Simulation summary

Task: estimate the PBEsol result for YbNiSb (ytterbium nickel antimonide) [No. 216].
Answer: volume 20.5 Å³ per atom
When it is measured, the volume is 20.23 Å³/atom (diffraction).

Q: What does MACE-MPA-0 (machine-learned potential) give for ordered Nb0.5Ta0.5VO4 [No. 6] (+1% (001) biaxial strain)?
A: The volume is 11.7 Å³ per atom.

Task: estimate the SevenNet-l3i5 (machine-learned potential) result for ordered NiGe0.25Si0.75 [No. 146] (-0.5% (0001) biaxial strain).
Answer: volume 11.9 Å³ per atom

Task: estimate the PET-MAD-S 1.6+D3(BJ) (machine-learned potential) result for AlH3 (aluminum hydride) [No. 167] (at p = 1.5 GPa).
Answer: volume 7.8 Å³ per atom
In experiments on AlH3 (Pnnm) at ambient pressure, the volume is 9.52 Å³/atom (293 K, diffraction).

Task: estimate the PBE result for DyNiGa intermetallic [No. 62].
Answer: volume 17.9 Å³ per atom

Q: What does PBE give for reidite (ZrSiO4) [I41/a]?
A: The volume is 10.1 Å³ per atom.
Measurements on it find a volume of 10.09 Å³/atom (diffraction).

Q: What does Stillinger-Weber (force field) give for Cd4ZnHgTe6 (cadmium zinc mercury telluride) [No. 6] (+1.5% [010] uniaxial strain)?
A: The volume is 33.1 Å³ per atom.

Q: What does MACE-MPA-0 (machine-learned potential) give for rhombohedral BiFeO3 (at p = 4 GPa)?
A: The volume is 12.6 Å³ per atom.
Experimentally, BiFeO3 (R3c) at ambient pressure has a volume of 12.46 Å³/atom (298 K, diffraction).

Q: What does WC give for Mg2GeZnO4 [R3m]?
A: The volume is 10.5 Å³ per atom.

Q: What does PET-OMAD-S (machine-learned potential) give for WRu2 intermetallic [No. 227]?
A: The volume is 14.5 Å³ per atom.

Q: What does r2SCAN give for CoAuCu2Sn4 intermetallic [No. 156]?
A: The volume is 19.0 Å³ per atom.

Task: estimate the PET-OMat-S (machine-learned potential) result for β-K2CO3 [No. 15].
Answer: volume 16.6 Å³ per atom
In the lab, K2CO3 (P21/c) shows a volume of 15.71 Å³/atom (diffraction).

Q: What does PBE+U give for Eu2Ag2Pb intermetallic [No. 136]?
A: The volume is 29.2 Å³ per atom.

Q: What does r2SCAN give for Ta4WN5 (tantalum tungsten nitride) [No. 187] (+1% [0001] uniaxial strain)?
A: The volume is 10.8 Å³ per atom.

Q: What does PBEsol give for AlBN2 [No. 26]?
A: The volume is 8.0 Å³ per atom.

Task: estimate the PBEsol result for PtAs2O6 [No. 162].
Answer: volume 10.6 Å³ per atom

Q: What does PBE+U give for tetragonal BaTiO3?
A: The volume is 13.2 Å³ per atom.
Measurements on it find a volume of 12.86 Å³/atom (diffraction).

Q: What does PBE give for Pb4SnS3Te2 [No. 107]?
A: The volume is 30.1 Å³ per atom.

Task: estimate the WC result for PbZnSSe [No. 25].
Answer: volume 25.3 Å³ per atom

Task: estimate the LDA result for rock-salt AgBr [No. 225].
Answer: volume 21.8 Å³ per atom
As measured, it has a volume of 24.07 Å³/atom (diffraction).

Task: estimate the PBEsol result for TiB [Pnma].
Answer: volume 10.4 Å³ per atom
Experimentally, TiB (Pnma) has a volume of 10.67 Å³/atom (diffraction).

Task: estimate the PBE+D3(BJ) result for InS (indium sulfide) [No. 12] (+1% (010) biaxial strain).
Answer: volume 23.3 Å³ per atom
Experiment gives unstrained InS (Pnnm) a volume of 23.29 Å³/atom (diffraction).

Task: estimate the PET-MAD-S 1.6 (machine-learned potential) result for ordered Si0.5Sn0.5 [No. 186].
Answer: volume 27.4 Å³ per atom

Q: What does PBE+U give for BaAs2V2O8 [R-3]?
A: The volume is 14.1 Å³ per atom.

Q: What does rev-vdW-DF2 give for VOCl [Pmmn] (-0.8% biaxial strain in the (001) plane)?
A: The volume is 16.1 Å³ per atom.
As measured, unstrained VOCl (Pmmn) has a volume of 16.44 Å³/atom (diffraction).

Q: What does rev-vdW-DF2 give for ordered Zn0.5Cd0.5PbO2 [No. 99]?
A: The volume is 16.5 Å³ per atom.

Q: What does PBE give for L12 NbRh3 (at p = 7.5 GPa)?
A: The volume is 14.4 Å³ per atom.
Measurements on NbRh3 (Pm-3m) at ambient pressure find a volume of 14.34 Å³/atom (diffraction).

Task: estimate the SevenNet-l3i5 (machine-learned potential) result for LaTaO4 (lanthanum tantalum oxide) [No. 115].
Answer: volume 12.8 Å³ per atom
In experiments on LaTaO4 (Cmc21), the volume is 13.72 Å³/atom (diffraction).

Q: What does PBEsol give for Bi2FeScO6 (bismuth iron scandium oxide) [No. 123]?
A: The volume is 12.0 Å³ per atom.

Task: estimate the PET-MAD-S 1.6 (machine-learned potential) result for C15 Laves phase BaPd2 [Fd-3m] (+1.6% biaxial strain in the (001) plane).
Answer: volume 21.6 Å³ per atom

Q: What does SevenNet-l3i5 (machine-learned potential) give for Rb [P1]?
A: The volume is 95.4 Å³ per atom.
In experiments on Rb (Im-3m), the volume is 88.56 Å³/atom (90 K, diffraction).

Task: estimate the PBE result for Cs2Al2SO3 [R-3m] (-0.75% biaxial strain in the (0001) plane).
Answer: volume 20.7 Å³ per atom